Calculated properties

| crystal | space group | method | result | experiment |
|---|---|---|---|---|
| CdSr2IrO5 | Immm | r2SCAN meta-GGA | ΔHf -1.78 eV/atom | - |
| Al2S3 | Cm | HSE06 hybrid DFT | crystal density 2.061 g/cm3; average nearest-neighbor distance ⟨dNN⟩ 2.212 Å; lattice parameter a 16.21 Å; length of lattice vector b 3.664 Å; unit-cell edge length c 8.992 Å; ∠(a, c) of the conventional cell 115.0 degrees | Al2S3 (wurtzite): density 2550 kg/m³ |
| Ni4CuAl3 | P4/mmm | BLYP | near-Fermi-level density of states (DOS, window half-width ≈ 0.2 eV) 0.496 states/eV per atom | - |
| MnSnF6 | P-1 | MACE-MPA-0 (machine-learned potential) | atomic volume 16.6 Å³/atom | MnSnF6 (R-3): volume 14.93 Å³/atom (diffraction) |